First-principles data

Q: What does SevenNet-0 (machine-learned potential) give for trigonal Mo$_{2}$S$_{5}$SnTe (space group P3m1) (remark: doubtful: it includes the strain energy of another functional's geometry)?
A: The energy of formation is -0.49 eV/atom.

Q: What does PBEsol give for orthorhombic Mg$_{3}$SSe$_{2}$ (space group Immm)?
A: The energy of formation is -1.33 eV/atom.

Task: estimate the MS-PBEl result for monoclinic Al$_{3}$InN$_{3}$P (space group Cm).
Answer: energy of formation -0.58 eV/atom

Q: What does PET-OMAD-S (machine-learned potential) give for monoclinic ordered In$_{0.6}$Sc$_{0.4}$N (space group C2/m)?
A: The energy of formation is -0.70 eV/atom.

Q: What does PBEsol give for monoclinic strontium niobium oxide (Sr$_{2}$Nb$_{3}$O$_{8}$) (space group C2/m)?
A: The energy of formation is -2.82 eV/atom.

Task: estimate the r²SCAN-L result for monoclinic Si$_{5}$Te$_{6}$ (space group C2/m) (remark: doubtful: it includes the strain energy of another functional's geometry).
Answer: energy of formation 0.21 eV/atom

Task: estimate the r2SCAN result for ZrSi3C2Ge2 (space group P-4m2).
Answer: energy of formation 0.01 eV/atom

Task: estimate the RPA@r²SCAN result for cubic ordered Hf$_{3}$Sn$_{0.5}$Si$_{0.5}$ (space group Pm$\bar{3}$).
Answer: energy of formation -0.18 eV/atom

Q: What does r2SCAN give for SrIn (space group Pm-3m)?
A: The energy of formation is -0.53 eV/atom.

Q: What does LDA give for cubic Sc-Ni compound ScNi$_{2}$ (space group Fd$\bar{3}$m)?
A: The energy of formation is -0.58 eV/atom.
Measurements on it find a formation enthalpy of -129 kJ/mol (give or take 0.024, by direct synthesis calorimetry).

Q: What does HSE06 give for rhombohedral AlB$_{2}$LuO$_{6}$ (space group R$\bar{3}$)?
A: The energy of formation is -3.06 eV/atom.

Task: estimate the SevenNet-l3i5 (machine-learned potential) result for tetragonal Ti-Au-Ga compound TiAu$_{2}$Ga (space group P4/mmm) (remark: doubtful: it relaxed to a cell whose proportions differ from the given one's by over 8%).
Answer: energy of formation -0.35 eV/atom